| Crystal | Space group | Functional | Density of states N(E) averaged over approximately EF ± 0.4 eV [states/eV per atom] | Spin polarization near EF [%] | Largest on-site spin moment [Bohr magnetons] | expt. |
|---|---|---|---|---|---|---|
| hcp nickel | No. 194 | r2SCAN+rVV10 | 1.405 | -78.20 | 0.720 | Ni (Fm-3m): ordered moment 0.6 μB (for Ni, reduced to saturation at 0 K) |